Calculated properties

Formula & Symmetry & System & lab value & Functional & Remark & Result \\
\hline
Cu$_5$MgS$_6$ & #8 & - & - & PET-OMat-S (machine-learned potential) & - & bulk modulus K 75 GPa \\
TaHfPb$_2$O$_6$ & #123 & - & - & MACE-MPA-0 (machine-learned potential) & - & volume 14.0 A^3/atom \\
Sb$_4$Se$_3$Te$_3$ & #31 & (010) biaxial strain, ε = +0.5% & - & HSE06@PBE & - & calculated E$_g$^dir 0.748 eV \\
MnTe (manganese monotelluride) & #194 & - & band gap 1.3 eV (roughly, an indirect gap, at liquid-helium temperature, on a bulk sample) & r²SCAN & doubtful: the gap is so narrow that the bands may be crossed or inverted & calculated bandgap 0.14 eV \\
Co$_{11}$Nb$_5$ & #99 & - & - & MACE-MPA-0 (machine-learned potential) & - & C$_{44}$ 107.2 GPa; isotropic Poisson ratio (VRH) 0.338; speed of sound (longitudinal, polycrystalline) 5.863 km s⁻¹; isotropic aggregate V$_S$ 2.902 km s⁻¹; Debye temperature from elastic constants 414.6 K \\
Ta5CN4 & R-3m & - & - & revPBE & - & density of states within about 0.2 eV of the Fermi energy 0.373 states/eV per atom \\
Pd$_2$RhIr & #12 & under uniaxial strain of -3% in the [001] direction, other dimensions fixed & - & PBEsol & - & calculated bandgap 0.00 eV \\
Fe & Im-3m & +1.6% biaxial strain in the (001) plane & unstrained Fe (bcc, Im-3m): saturation moment per atom 2.2 μB & PBEsol & - & magnetic moment per atom 2.06 Bohr magnetons per atom \\
AlW$_6$SiC$_4$ & #187 & - & - & PET-MAD-S 1.6 (machine-learned potential) & - & C$_{44}$ 146.3 GPa; isotropic Poisson ratio (VRH) 0.306; speed of sound (longitudinal, polycrystalline) 5.454 km s⁻¹; isotropic aggregate V$_S$ 2.881 km s⁻¹; Debye temperature from elastic constants 417.5 K \\
Heusler FeCo2In & Fm-3m & at 3 GPa & - & PBEsol & doubtful & density of states within about 0.2 eV of the Fermi energy 0.319 states/eV per atom; spin polarization P close to the Fermi level 29.75 % \\
Ru$_3$MnMgO$_8$ & #186 & - & - & r²SCAN & - & highest spin moment of any atom 4.300 Bohr magnetons \\
AlIn$_5$Sb$_2$As$_4$ & #25 & - & - & SevenNet-l3i5 (machine-learned potential) & - & heat of formation -0.22 eV per atom \\
AlGaP$_2$ & #156 & - & - & PBEsol & - & lowest optical-branch frequency at the BZ center (negative for an imaginary mode) 54.54 1/cm; relative permittivity ε$_r$ (electronic contribution, averaged over directions) 9.421; isotropically averaged refractive index n(λ → ∞) 3.069 \\
TaLi$_2$PO$_6$ & #83 & - & - & PBE & - & modulus of rigidity (Hill average) 132.1 GPa; isotropic Young's modulus in the Voigt–Reuss–Hill (VRH) scheme 318.9 GPa; C$_{11}$ 329.2 GPa; C$_{12}$ 130.9 GPa; C$_{13}$ 73.00 GPa \\
TaAs (tantalum monoarsenide) & #109 & - & - & PBE & - & modulus of rigidity (Hill average) 92.90 GPa; isotropic Young's modulus in the Voigt–Reuss–Hill (VRH) scheme 237.7 GPa; C$_{11}$ 293.6 GPa; C$_{12}$ 153.6 GPa; C$_{13}$ 123.8 GPa; C$_{33}$ 240.3 GPa \\
PdScSb & #216 & keeping the ScNiSb lattice & - & revPBE & - & CBM effective mass 0.77 m_e \\